Calculated properties

* base-centered orthorhombic (BCO) NiTi, (001)-plane biaxial strain: -0.5%: PBEsol volume per atom 13.2 Å³/atom; vs measured: unstrained NiTi (P21/m): volume = 13.68 Å³/atom (diffraction)
* Mg₂ScNbO₆ in Fm3̄m, No. 225: BEEF-vdW volume per atom 12.8 Å³/atom